Calculated properties

Formula & Space group & Case & measured & Functional & Remark & Result \\
\hline
AgAl2Ni & R3m & (11-20) surface plane, 7.1 Å film & - & GGA-PBE & - & work function 4.13 eV \\
AlSb & R-3m & nanosheet, 2 layers & - & r2SCAN+D3(BJ) & - & N(E) within ~0.2 eV of EF 0.470 states/eV per atom \\
CdMgO4Zn2 & Pm & neutral magnesium vacancy (VMg), 32-atom cell & - & GGA-PBEsol & doubtful: the moment doesn't fit the electron count, so bands are partly filled on this k-mesh & total spin magnetic moment of the cell 1.886 μ_B; largest on-site spin moment 0.192 μ_B \\
Mn2SSe & R-3m & - & - & optB88-vdW+U & - & largest on-site spin moment 4.470 μ_B \\
2H-S2W & - & nanosheet, 3 layers & S2W (R3m): ionisation energy = 5.74 eV (film, 1 layer) & rev-vdW-DF2 & - & VBM depth below vacuum 5.45 eV \\
Ni2P & P-62m & neutral P-on-Ni antisite (11-fold site), 27-atom cell, Ni-rich & - & GGA-PBE & doubtful: it includes the strain energy of another functional's geometry & formation energy 4.18 eV \\
CdF4Mg & P4/mmm & neutral cadmium-on-magnesium antisite defect (CdMg), 24-atom cell & - & GGA-PBEsol & - & average outward relaxation of the first-neighbor shell around the defect 0.102 Å; displacement d_max of the most displaced host atom 0.104 Å \\
HgTe6Zn5 & Cm & (010) surface plane, 19.5 Å film & - & GGA-PBEsol & - & specific surface energy 0.33 J m-2 \\
spinel CdIn2O4 & - & - & - & GGA-PBEsol & - & ΔHf -1.55 eV/atom \\
Sn2SbCl & R-3m & - & - & LAK & - & calculated E_LUMO − E_HOMO 0.028 eV \\
BiGaO3 & R3c & (11-20) surface plane, 5.5 Å film & - & PBEsol+D3 & doubtful: it includes the strain energy of another functional's geometry & specific surface energy 1.18 J m-2 \\
TiSSe & P63mc & - & - & LDA & doubtful & N(E) within ~0.2 eV of EF 0.282 states/eV per atom \\
siderite (FeCO3) & R-3c & - & ordered moment = 5 μB (calcite type, for Fe, neutron diffraction) & GGA-PBEsol & - & largest on-site spin moment 3.374 μ_B \\
Li6TeO6 & R-3 & (10-11) surface, 10.0 Å film & - & PET-OMAD-S (machine-learned potential) & - & specific surface energy 0.53 J m-2 \\
Hf2Se6Ti & C2/m & indium substitutional on hafnium (InHf), 25% In & - & PBE+D3(BJ) & - & a 13.56 Å; unit cell dimension b 3.660 Å; unit-cell edge length c 8.720 Å; doped-site bond distance d_avg, averaged over the 6 nearest neighbours 2.743 Å; atomic volume change ΔΩ/Ω0 0.885 % \\
B1 CTa & - & (001) surface plane, 17.9 Å film & work function = 4.3 eV ((001) face, experiment quoted from Aizawa) & RPBE & - & work function 3.45 eV \\
ClNa & - & (110) surface plane, 8.0 Å film & bulk ClNa (Fm-3m): band gap = 9.1 eV & PBE+D3 & - & calculated Eg (direct) 4.302 eV \\
In2PSb & P3m1 & - & - & LDA & - & N(E) within ~0.2 eV of EF 0.057 states/eV per atom \\
GeSiSn2 & P3m1 & neutral germanium vacancy (VGe) (next to 4 Si), 32-atom cell, from the pure elements & - & MACE-MPA-0 (machine-learned potential) & - & formation energy 1.28 eV \\
rutile CrO2 & P42/mnm & (001) surface plane, 7.2 Å film & - & LDA & - & magnetization M 0.65 μB per atom \\
Hf5Zr3C2N6 & Pm & - & - & LDA & - & N(E) within ~0.4 eV of EF 0.269 states/eV per atom \\
In2S2Se & C2 & (100) surface plane, 9.9 Å film & - & r2SCAN+D3(BJ) & doubtful: it includes the strain energy of another functional's geometry & specific surface energy 0.50 J m-2 \\
Ge2N4Sn & R3m & aluminum substitutional on germanium (AlGe) (4-fold site), 1 in 8 & - & GGA-PBEsol & - & a 6.012 Å; unit-cell edge length c 14.85 Å; doped-site bond distance d_avg, averaged over the 4 nearest neighbours 1.967 Å; atomic volume change ΔΩ/Ω0 0.022 % \\
AgKO & I4/mmm & manganese substitutional on silver (MnAg), 1 in 12 & - & GGA-PBEsol & - & total spin magnetic moment of the cell 4 μ_B \\